- Sb₂Se₂S [R3̄m], Mo at the Sb position: the study of a defect (r2SCAN+rVV10, against HSE06's band edges) defect formation enthalpy at mid-gap EF under the growth conditions most favourable to the defect 1.39 eV
- nickeline (nickel monoarsenide) [P6₃/mmc]: DFT-PBEsol atomic volume 13.9 Å3/atom; vs measured: volume = 14.07 Å³/atom (diffraction)
- hexagonal Bi₂Ge₂Te₅: r2SCAN+rVV10 lowest optical phonon frequency at Γ -53 1/cm, maximum zone-center phonon frequency with LO-TO splitting 159 1/cm
- Heusler LiPd2Ge [Fm-3m], neutral Pd vacancy: r2SCAN with the RPA's correction RPA-corrected palladium vacancy formation energy 1.12 eV
- YZr2Sn [Cmcm], (010) surface: DFT (r2SCAN) (remark: on (010), next to Y) r2SCAN activation energy for CH₄ dissociation from the gas phase 0.692 eV, CH₄ dissociation barrier relative to the adsorbed molecule at the r2SCAN level 0.94 eV, CH₄ dissociation TS energy (r2SCAN) 0.69 eV
- CaRu₆P₄ [P6̄m2]: RPBE RPBE-calculated nitrogen adsorption energy ΔE_N* -1.20 eV
- Ge₅Te₇ [C2/m]: r2SCAN+rVV10 shear modulus G 13 GPa, E 34 GPa
- Li4Ag4Au [I4/mmm]: DFT (r2SCAN) atomic volume 15.6 Å3/atom
- In₂V₂O₇ [Cm]: HSEsol theoretical band gap Eg 2.09 eV
- AgSn₂As₃ [Cc], (010)-oriented surface: DFT (r2SCAN) electron work function 4.70 eV
- Bi₂ZrO₅ [Pnma]: r2SCAN, of the electrons alone, at long wavelengths refractive index (RI) 2.588, birefringence Δn 0.181
- disodium trititanate (Na₂Ti₃O₇) [P2₁/m]: DFT-PBEsol magnetic moment 0.00 μB/atom
- Zn₃Mo₂O₉ [P2₁/m], N interstitial defect: r2SCAN, against HSE06's band edges EC − ED 3.51 eV, acceptor energy level EA measured from the top of the valence band 2.95 eV, deepest defect transition level, from the nearer of the VBM and CBM 1.54 eV
- WO(SO₄)₂ [P2₁/c]: DFT (r2SCAN) crystallographic density Dx 3.73 g/cc, energy above the convex hull of competing phases -47 meV/atom, E_coh 4.85 eV/atom
- Y₈NbPd₇Bi₈ [F4̄3m]: DFT (r2SCAN) formation energy per atom -0.89 eV/atom
- La₆Sn₃O₂ [I4/mmm]: r2SCAN+rVV10 bulk modulus B0 64 GPa
- Cu₂Au [P3̄m1], (011̄1)-oriented surface, slab: large: DFT (r2SCAN) r²SCAN adsorption energy of F -0.298 eV
- Ba₃FeTa₂O₉ [P3̄m1]: DFT (r2SCAN) formation energy per atom -3.07 eV/atom
- HfZr₄O [C2/c]: DFT (r2SCAN) theoretical band gap Eg 0.00 eV
- Y5As2Se [Pnma]: r2SCAN+rVV10 shear modulus G 35 GPa, E 91 GPa
- Mo₃Rh₄ [Cmcm]: DFT (r2SCAN) magnetic moment 0.00 μB/atom
- InMo₃Se₃ [P6₃/m], neutral Se vacancy: DFT (r2SCAN) change in net spin moment caused by a single vacancy 0.00 μB
- calcium magnesium silicide (CaMgSi) [Pnma], (101)-oriented surface: DFT-PBEsol electron work function 2.99 eV
- Sc₂SeS₂ [Fddd], (013)-oriented surface: DFT (r2SCAN) IP 5.81 eV
- barium tetragermanate (BaGe₄O₉) [P321]: DFT (r2SCAN) ion-clamped dielectric constant (r²SCAN) 3.24
- Sc5Ge2 [C2/c], (11-1) surface: DFT (r2SCAN) surface energy γ 1.33 J/m^2
- AgCuCdSiTe₄ [I4̄]: HSE06+D3 theoretical band gap Eg 1.32 eV
- BaMgO₂ [R3̄m], (011̄5)-oriented surface: DFT (r2SCAN) surface energy γ 0.17 J/m^2
- Sc₇Ag₂Te₂ [Imm2]: r2SCAN+rVV10 atomic volume 23.1 Å3/atom
- Ca₂RhCu₂ [Immm]: DFT (r2SCAN) shear modulus G 28 GPa, E 74 GPa
- Tl₂Hg₃Te₄ [C2/c]: r2SCAN+rVV10 magnetic moment 0.00 μB/atom
- orthorhombic Ag₃Sn: DFT-PBEsol crystallographic density Dx 10.11 g/cc, energy above the convex hull of competing phases -17 meV/atom, total density of states (TDOS) at EF 0.27 per eV per atom; vs measured: density = 9.83 g/cm³ (aged filings)